Q: What does r2SCAN give for B1 S1 Sc2 (space group R-3m, rhombohedral)?
A: The E_f is -1.2 eV atom⁻¹.

Task: estimate the HSEsol result for Be3 Hg1 Te4 (space group C2, monoclinic).
Answer: magnetization M 0.0 μB per atom

Task: estimate the r2SCAN result for SnGeTe2 (space group Cc).
Answer: magnetization M 0.0 μB per atom

Task: estimate the r2SCAN result for BeH2 (space group P42/mnm).
Answer: average volume per atom 6 Å³/atom
As measured, BeH2 (Ibam) has a volume of 8.09 Å³/atom (diffraction).

Task: estimate the HSE06 result for Cd1 Mg1 Sb4 (space group F222, orthorhombic).
Answer: calculated E_gap 1.0 eV

Q: What does r2SCAN, intrinsic part, bands filled at 300 K give for In1 Tl2 (space group Immm, orthorhombic)?
A: The unconventional spin Hall conductivity (r²SCAN, spin polarisation along the spin flow) is 151 ħ/e S/cm and the spin Hall conductivity (r2SCAN) is -513 ħ/e S/cm.

Q: What does r2SCAN give for Sb1 Sc4 Te3 (space group Pm-3m, cubic)?
A: The bandwidth of hyperbolic dispersion is 0.00 eV, the chroma is 8, the CIELAB L* is 59, the a* value is 2, the color coordinate b* is -7 and the plasma energy (minimum over polarisation directions) is 4.50 eV.

Q: What does perturbation theory (r2SCAN) give for AgCu2TaTe4 (space group P-42m) (temperature: 600, bands: hse06, carriers: holes, doping: 19)?
A: The high-frequency dielectric constant ε∞ used in the AMSET calculation is 8.1.

Q: What does HSE06 give for Be1 Mg3 O8 Si2 (space group R3, rhombohedral)?
A: The calculated smallest valence-to-conduction band separation at the same k-point is 6.46 eV.

Task: estimate the HSE06 result for Ga1 In1 P2 (space group R3m, rhombohedral).
Answer: average volume per atom 23 Å³/atom

Task: estimate the r2SCAN result for F1 Mg2 N2 V1 (space group P63/mmc, hexagonal).
Answer: shear modulus μ 73 GPa and elastic modulus 185 GPa

Q: What does r2SCAN give for LuScPtB3C3Bi (space group R3)?
A: The average volume per atom is 15 Å³/atom.

Q: What does HSE06 give for Al3 Ba2 Ga1 S8 (space group Pm, monoclinic)?
A: The calculated E_gap is 4.5 eV.

Task: estimate the r2SCAN result for Al1 Ca1 Li1 Mg1 S4 (space group Pc, monoclinic).
Answer: crystallographic density Dx 2.07 g/cm³, E_hull (compound itself excluded from the hull) 76 meV per atom and cohesive energy (E_coh) 4.29 eV atom⁻¹

Q: What does r2SCAN give for Ni1 Ru1 Si4 (space group P4/mmm, tetragonal)?
A: The magnetization M is 0.0 μB per atom.

Task: estimate the r2SCAN result for As1 B1 Ge1 O12 Ta2 Tl2 (space group P212121, orthorhombic).
Answer: shear modulus μ 55 GPa and elastic modulus 143 GPa